DFT results

Within r2SCAN, Al2Cu (I4/mmm, No. 139) is found to have a density of states within about 0.2 eV of the Fermi energy of 0.331 states/eV per atom, an average band velocity magnitude at E_F of 11.71 10⁵ m/s, an arithmetic mean of the Voigt and Reuss shear moduli of 29.30 GPa, a VRH-averaged elastic modulus E of 80.77 GPa and a ν (Hill average) of 0.378. Experiment gives Al2Cu (I4/mcm) a shear modulus of 41.4 GPa (4.2 K, ultrasonic pulse-echo) and a Poisson's ratio of 0.34. Experiment gives Al2Cu (theta phase, I4/mcm) a Young's modulus of 109.9 GPa (4.2 K, pulse-echo-overlap ultrasound).
Zn2Os2LaC (P4/mmm, No. 123) was studied in r2SCAN+rVV10, where its density of states within about 0.2 eV of the Fermi energy equals 0.525 states/eV per atom.
Within vdW-DF2, HgTe (P6_3/mmc, No. 194) (pressure: 2 GPa) is found to have a density of states within about 0.2 eV of the Fermi energy of 0.613 states/eV per atom and an average band velocity magnitude at E_F of 2.981 10⁵ m/s.
Within r2SCAN, Cu3Au-type Cu3Pd (uniaxially strained by +2% along [001], zero transverse strain) is found to have a density of states within about 0.2 eV of the Fermi energy of 0.364 states/eV per atom, an average band velocity magnitude at E_F of 7.278 10⁵ m/s, a strain energy per atom of 2.960 meV per atom and a uniaxial stress (tension positive) of 4.150 GPa.